| compound | space group | case | method | remark | top zone-centre optical mode [cm-1] | expt. |
|---|---|---|---|---|---|---|
| TaBSe | R-3m | - | rVV10 | without LO-TO splitting | 616 | - |
| Ag3Na3Sb2 | R-3m | uniaxial strain ε = -1% along [0001] | PBEsol | without LO-TO splitting | 224 | - |
| WVNbTi | F-43m | - | vdW-DF3-opt2 | without LO-TO splitting | 238 | - |
| Nb4Rh4Sn3Sb | P-43m | - | r2SCAN | without LO-TO splitting | 223 | - |
| AlBi3Te6 | R3m | - | rVV10 | without LO-TO splitting | 239 | - |
| Pt3Zr5 | P-4m2 | - | r2SCAN | without LO-TO splitting | 276 | - |
| W2Ta2CN3 | Pmm2 | - | MACE-MPA-0 (machine-learned potential) | without LO-TO splitting | 504 | - |
| Al2InRe | I4/mmm | - | SevenNet-0 (machine-learned potential) | without LO-TO splitting | 260 | - |
| potassium tetrafluoroaurate (KAuF4) | I4/mcm | - | HSE06 | without LO-TO splitting | 597 | - |
| Mg2Cu3Ni | P-3m1 | cell parameters taken from NiCu3Al2 | HSE06 | without LO-TO splitting | 323 | - |
| SnGe3S4 | P3m1 | - | rVV10 | without LO-TO splitting | 308 | - |
| Cu2Ge | Fm-3m | - | HSE06 | without LO-TO splitting | 214 | - |
| BaAl2O4 | C2 | - | r2SCAN | doubtful; without LO-TO splitting | 971 | - |
| Cu2TaMg | P4/mmm | cell parameters taken from MgTaRu2 | HSE06 | without LO-TO splitting | 282 | - |
| Mo3Nb2Ta | P4/mmm | - | PBEsol | without LO-TO splitting | 256 | - |
| ordered K0.5Li0.5TaO3 | Pmm2 | - | PET-MAD-S 1.6 (machine-learned potential) | without LO-TO splitting | 832 | - |
| CsCl2 | I4/mmm | - | AM05 | without LO-TO splitting | 352 | - |
| Cd3SSeTe | P3m1 | - | PET-OMat-S (machine-learned potential) | without LO-TO splitting | 253 | - |
| AgTaCl6 | R-3 | at 1.5 GPa | rev-vdW-DF2 | without LO-TO splitting | 377 | - |
| VTa2TiC2 | Pm | - | PET-OMAD-S (machine-learned potential) | without LO-TO splitting | 729 | - |
| CuLu3O6 | P-1 | uniaxial strain ε = +3% along [100] | MACE-MPA-0 (machine-learned potential) | without LO-TO splitting | 608 | - |
| Ru2SrO6 | P-31m | - | PBEsol | without LO-TO splitting | 652 | highest zone-centre phonon 632.5 cm⁻¹ (layered hexagonal, Ru honeycomb, powder, 300 K, polarized Raman) |
| B4NAs3 | Amm2 | - | PBEsol | without LO-TO splitting | 840 | - |
| Ru2LaSi2N | I4/mmm | uniaxial strain ε = -1.5% along [110] | PBEsol | without LO-TO splitting | 978 | - |